Calculated properties

## MnRh2In5 (space group P-1)
GGA-PBE results
atomic volume: 19.7 A^3/atom

## Mg4 O8 Si1 Sn1 (space group F-43m)
r²SCAN results
theoretical Eg (direct): 3.965 eV

## Cd3 S2 Te1 (space group P3m1), biaxially strained by -3% in the (0001) plane, cell otherwise fixed
Stillinger-Weber (force field) results
remark: without LO-TO splitting
highest optical phonon frequency at Γ: 382 cm⁻¹

## NiAs-type PtSb
MACE-MPA-0 (machine-learned potential) results
formation enthalpy: -0.44 eV per atom
lab value: formation enthalpy -105 kJ/mol, or -0.545 eV/atom (298.15 K, direct synthesis calorimetry)

## δ′-Ti2N
GGA-PBEsol results
D(E) averaged from about 0.2 eV below to about 0.2 eV above EF: 0.414 states/eV per atom

## Mo1 O6 W1 (space group P4cc), -1% (001) biaxial strain
GGA-PBE results
remark: doubtful: the result may have an error that comes from the set-up or the analysis
average electron effective mass: 0.25 m_0

## La2 O6 W1 (space group P212121), uniaxial strain ∥ [010]: -1%
GGA-PBEsol results
atomic volume: 14.5 A^3/atom
lab value: unstrained La2 O6 W1 (Pmn21): volume 15.04 Å³/atom (298 K, diffraction)

## Zr2CN (space group C2/m)
PET-MAD-S 1.6 (machine-learned potential) results
atomic volume: 12.6 A^3/atom

## fcc Pd
GGA-PBE results
atomic volume: 15.3 A^3/atom
lab value: volume 14.75 Å³/atom (diffraction)

## D019 Ti3Sn (space group P63/mmc)
GGA-PBEsol results
crystal density: 6.279 g/cm^3
average nearest-neighbor distance ⟨dNN⟩: 2.881 Å
lattice parameter a: 5.837 Å
c-axis length: 4.702 Å
mean Ti-site bond distance (CN = 12): 2.903 Å
lab value: density 6 g/cm³, a = 5.916, c = 4.764 Å (D0_19, Ni3Sn type)

## Ag2 In1 Ni1 (space group P3m1)
PET-OMat-S (machine-learned potential) results
Hill-averaged shear modulus GH: 25.95 GPa
Young's modulus E in the Hill approximation: 70.33 GPa
elastic stiffness coefficient c11: 95.59 GPa
elastic stiffness coefficient c12: 60.93 GPa
elastic stiffness coefficient c13: 70.77 GPa
elastic stiffness coefficient c33: 158.4 GPa

## Ga1 In1 Se2, freestanding sheet
DFT-LDA results
remark: without LO-TO splitting
highest optical phonon frequency at Γ: 274 cm⁻¹

## Al1 As2 Ga5 P4 (space group P3m1)
GGA-PBE results
formation enthalpy: -0.26 eV per atom

## SnGeO4 (space group Cmmm)
rigid-ion Morse (force field) results
lowest Γ-point phonon frequency excluding acoustic modes (imaginary reported as negative): 166.5 cm⁻¹

## 21R-SiC
Tersoff (force field) results
atomic volume: 10.1 A^3/atom
lab value: SiC (P3m1): volume 10.33 Å³/atom (diffraction)

## C1 N4 V5 (space group I4/m)
GFN1-xTB (tight binding) results
bulk modulus B: 179 GPa